Computed values

Q: What does DFT (PBEsol) give for NiPtSi [F-43m]?
A: The volume is 13.7 Å³/atom.

Task: estimate the r²SCAN+D3(BJ)-ATM result for MoN3TaW [R3].
Answer: volume 10.3 Å³/atom

Task: estimate the MACE-MPA-0 (machine-learned potential) result for Ag4GeSe6Si [Cm].
Answer: volume 26.2 Å³/atom

Q: What does r2SCAN meta-GGA give for Al5Cu4Rh [P4/mmm]?
A: The volume is 13.0 Å³/atom.

Task: estimate the HSE06 hybrid DFT result for Cu2Ni [I4/mmm].
Answer: volume 11.4 Å³/atom

Task: estimate the HSE06 hybrid DFT result for Pt4Zn [I4/m].
Answer: volume 14.9 Å³/atom

Q: What does PET-MAD-S 1.6 (machine-learned potential) give for CHf2N4 [P-3m1]?
A: The volume is 12.3 Å³/atom.

Task: estimate the PET-OMAD-S+D3(BJ) (machine-learned potential) result for sulfuric acid (H2SO4) [C2/c].
Answer: volume 10.6 Å³/atom
Measurements on H2SO4 (C2/c) find a volume of 11.15 Å³/atom (diffraction).

Task: estimate the DFT-LDA result for ClLiORb2 [P4/mmm].
Answer: volume 22.2 Å³/atom

Task: estimate the DFT (PBEsol) result for Y2CuIn [Fm-3m].
Answer: volume 23.3 Å³/atom

Task: estimate the DFT-LDA result for CaMn2O8 [P-3m1].
Answer: volume 13.3 Å³/atom

Task: estimate the r²SCAN+rVV10 result for S3SeSnTi [Cm].
Answer: volume 22.3 Å³/atom

Q: What does DFT (PBEsol) give for CdHg2Se3TeZn [Cm]?
A: The volume is 28.4 Å³/atom.

Q: What does r2SCAN meta-GGA give for GaIrMgRu [F-43m]?
A: The volume is 14.0 Å³/atom.

Q: What does PET-OMAD-S (machine-learned potential) give for Al2Ga3N5 [I-4m2] (under an applied pressure of 6 GPa)?
A: The volume is 10.7 Å³/atom.

Q: What does SevenNet-l3i5 (machine-learned potential) give for C3Ta4Zr2 [P31m]?
A: The volume is 15.1 Å³/atom.

Q: What does PET-MAD-S 1.6 (machine-learned potential) give for SnVZr [P4/nmm]?
A: The volume is 19.8 Å³/atom.

Q: What does DFT-LDA give for CuNb [P4/mmm]?
A: The volume is 14.0 Å³/atom.

Task: estimate the mBEEF result for CuNaS [F-43m].
Answer: volume 17.6 Å³/atom

Q: What does rMS-RPBEl give for V6N2O [P-31m]?
A: The volume is 10.6 Å³/atom.

Q: What does r²SCAN+D3(BJ)-ATM give for AgC4K3N4 [R3c]?
A: The volume is 19.9 Å³/atom.

Q: What does r²SCAN-L give for Ti3MoC2N2 [Cmmm]?
A: The volume is 9.9 Å³/atom.

Q: What does DFT (PBEsol) give for CaAg2In [P4/mmm]?
A: The volume is 21.4 Å³/atom.

Q: What does SevenNet-0 (machine-learned potential) give for AgAsIn2S2 [I-4m2] (under an applied pressure of 2 GPa)?
A: The volume is 25.9 Å³/atom.

Task: estimate the vdW-DF-cx result for Ca2MgO3 [Immm] (under an applied pressure of 4.5 GPa).
Answer: volume 12.0 Å³/atom

Task: estimate the HSE06 hybrid DFT result for boron phosphide (BP) [P4_2/mnm].
Answer: volume 12.2 Å³/atom
Experimentally, BP (F-43m) has a volume of 11.68 Å³/atom (diffraction).

Task: estimate the DFT (PBEsol) result for Zn5Al2S8 [I-4m2].
Answer: volume 19.6 Å³/atom

Task: estimate the DFT (PBEsol) result for HfNbTa2Ge2 [Cmcm].
Answer: volume 17.4 Å³/atom

Task: estimate the DFT (PBEsol) result for BMg2 [R-3m].
Answer: volume 15.7 Å³/atom

Task: estimate the HSE06 hybrid DFT result for InS2Sc [P6_3/mmc] ((0001) in-plane biaxial strain of -1.5%).
Answer: volume 22.1 Å³/atom

Q: What does r2SCAN meta-GGA give for MgV2S6 [C2/m]?
A: The volume is 23.1 Å³/atom.

Task: estimate the r2SCAN meta-GGA result for AgGa2LiTe4 [I-4].
Answer: volume 30.3 Å³/atom